CaScTaIr2, (100) surface slab, around 9 angstroms thick, outermost iridium swapped out for rhodium
functional: hybrid DFT (HSE06)
calculated band gap: 0.00 eV

WAg in Cmme, No. 67
functional: OFR2
calculated band gap: 0.00 eV

CaMgAuAl in C2/m, No. 12
functional: DFT (LDA)
calculated band gap: 0.00 eV

MgCd2Se3 in Imm2, No. 44, (010) surface, slab thickness = 6.4 Å
functional: N12
calculated band gap: 1.93 eV

V2OF4 in C2/c
functional: hybrid DFT (HSE06)
calculated band gap: 2.75 eV

LuCuAs2 in P4/nmm
functional: HSE03
calculated band gap: 0.00 eV

KZrTe2, (11-20) surface slab, around 8 Å in thickness, indices relative to the ordered structure's axes
functional: DFT (r2SCAN)
calculated band gap: 0.00 eV

InPd2SbBi in C2/m, No. 12
functional: hybrid DFT (HSE06)
calculated band gap: 0.00 eV

Ga7BIn4P8As4 in Fmm2, No. 42
functional: DFT-PBEsol
calculated band gap: 0.64 eV

TiRuRhZn, (110) surface slab, around 9 angstroms thick, outermost rhodium swapped out for silver
functional: HISS+SOC
calculated band gap: 0.00 eV

GdMn2Si2 in I4/mmm, No. 139
functional: HSE03
calculated band gap: 0.00 eV

ZrAgInSn in Pmmm, No. 47
functional: r2SCAN+rVV10
calculated band gap: 0.00 eV

Pd5Se in C2/m, No. 12, (100) surface, slab thickness = 15.4 Å
functional: hybrid DFT (HSE06)
calculated band gap: 0.00 eV

BaNi3 in R-3m, (11-20) surface, 6.1 Å film
functional: r2SCAN+rVV10
calculated band gap: 0.00 eV

V2Rh3 in Immm, No. 71
functional: HSEsol
calculated band gap: 0.00 eV

Ga2SnI6 in R3, No. 146, free-standing 2D crystal, 1 layer thick
functional: HSE06+D3
calculated band gap: 3.08 eV

ilmenite-type MgGeO3, (10-11) surface, slab thickness = 4.1 Å
functional: DFT-PBEsol
calculated band gap: 2.82 eV
expt.: bulk MgGeO3 (Pbca): optical gap 5.68 eV (polycrystal, 295 K, diffuse reflectance)

Pd5CuGa6 in Cmmm, No. 65, (010) surface, slab thickness = 19.5 Å
functional: r2SCAN+D3(BJ)
calculated band gap: 0.00 eV

YPo in Fm-3m, No. 225, (10-10) surface, slab thickness = 6.3 Å
functional: DFT-PBEsol
calculated band gap: 0.00 eV

WO2 in Fm-3m, No. 225
functional: r2SCAN+rVV10
calculated band gap: 0.00 eV

Ag7AuAl2Sb in Cm, No. 8
functional: DFT (r2SCAN)
calculated band gap: 0.00 eV

NaMg2AlS4 in I-42m, No. 121, (100) surface, slab thickness = 6.0 Å
functional: hybrid DFT (HSE06)
calculated band gap: 2.94 eV

Nb5Ru3 in P4/mmm, No. 123, (110) surface, slab thickness = 11.2 Å
functional: hybrid DFT (HSE06)
calculated band gap: 0.00 eV

La2Ni2Ag in P4/mbm
functional: HISS
calculated band gap: 0.00 eV

Sr2Pt2Al3 in C2/m, No. 12, (100) surface, slab thickness = 9.7 Å
functional: DFT-PBEsol
calculated band gap: 0.00 eV

SrLaIn in P63/mmc
functional: DFT (r2SCAN)
calculated band gap: 0.00 eV

NiCO5 in P1, No. 1, free-standing 2D crystal, thickness of 2 layers
functional: rVV10
remark: doubtful: so small a gap may close between the k-points
calculated band gap: 0.03 eV

Sr3Sn2GeF18 in R32
functional: RS-DDH
calculated band gap: 11.13 eV

MgHf4N5 in I4/m, (110) surface, 10.0 Å film
functional: HSE12s
calculated band gap: 0.00 eV

SrAlSiH, (11-20) surface slab, around 8 angstroms thick, outermost hydrogen swapped out for bromine
functional: rev-vdW-DF2
calculated band gap: 0.72 eV

CsRu2As2 in I4/mmm
functional: hybrid DFT (HSE06)
calculated band gap: 0.00 eV

Mg2Zn2S3Te in Cm, No. 8, (010) surface, slab thickness = 6.0 Å
functional: hybrid DFT (HSE06)
calculated band gap: 3.37 eV